DFT results

According to PBEsol, the S_P defect in Ni2PO5 [Fddd] (1-in-4 replacement) has an a of 7.483 Å, a lattice parameter b of 7.502 Å, a length of lattice vector c of 11.75 Å, an avg. dopant–NN distance (4 neighbors) of 1.484 Å and a relative change in mean atomic volume of 1.010 %.
According to PET-OMat-S (machine-learned potential), Ag2Cr2TiSe6 [P-31m] has a mean atomic volume of 21.3 A^3/atom.
At the r2SCAN level, Nb5Ge [Cmmm] shows a near-Fermi-level density of states (DOS, window half-width ≈ 0.4 eV) of 0.811 states/eV per atom.
According to r²SCAN+rVV10, the Zr_Ga defect (site 1 of 2) in 3R-GaSe (1-in-14 replacement) has a net spin magnetic moment per cell of 1 Bohr magnetons and a largest local magnetic moment (spin contribution) of 0.482 Bohr magnetons.
According to r²SCAN+rVV10, CdI2-type TiTe2 has a near-Fermi-level density of states (DOS, window half-width ≈ 0.2 eV) of 0.426 states/eV per atom and a ⟨v_F⟩ of 4.058 10⁵ m/s.
At the HSEsol level, Rb3MoSe4 [I-43m] shows a largest local magnetic moment (spin contribution) of 0.828 Bohr magnetons.
At the r2SCAN level, La2PuB6C3 [R-3m] (remark: not the ground state) shows a net spin moment of 0.39 μB per atom.
At the HSE06 level, the Vac_Ga[0] defect (5-fold site) in SrRhGa3 [I4mm] (25 atoms per supercell) shows a near-Fermi-level density of states (DOS, window half-width ≈ 0.4 eV) of 0.437 states/eV per atom.
According to PBEsol, an Au2Cu8Si(100) slab [C2/m] (thickness t = 6.3 Å) has an E_surf of 1.63 J m-2.
According to WC, ScPdSn [P-62m] has an E_form of -0.91 eV/atom.
Experiment gives undoped ThNF (R-3m) a band gap of 3.0 eV (approximate experimental value). According to HSE06, the Zr_Th defect in ThNF [R-3m] (1-in-8 replacement) has a calculated largest gap near E_F of 3.299 eV and a calculated HOMO-LUMO gap of 3.299 eV.
According to MS1, Cu substituting for Co in NbRhCo4 [F-43m] (1 in 16) (remark: doubtful: the cells may be in different spin or electronic states, so their differences needn't come from the stated change) has a near-Fermi-level density of states (DOS, window half-width ≈ 0.4 eV) of 0.804 states/eV per atom, a spin polarization near the Fermi level of -40.87 %, a net spin magnetic moment per cell of 24.36 Bohr magnetons and a largest local magnetic moment (spin contribution) of 1.776 Bohr magnetons.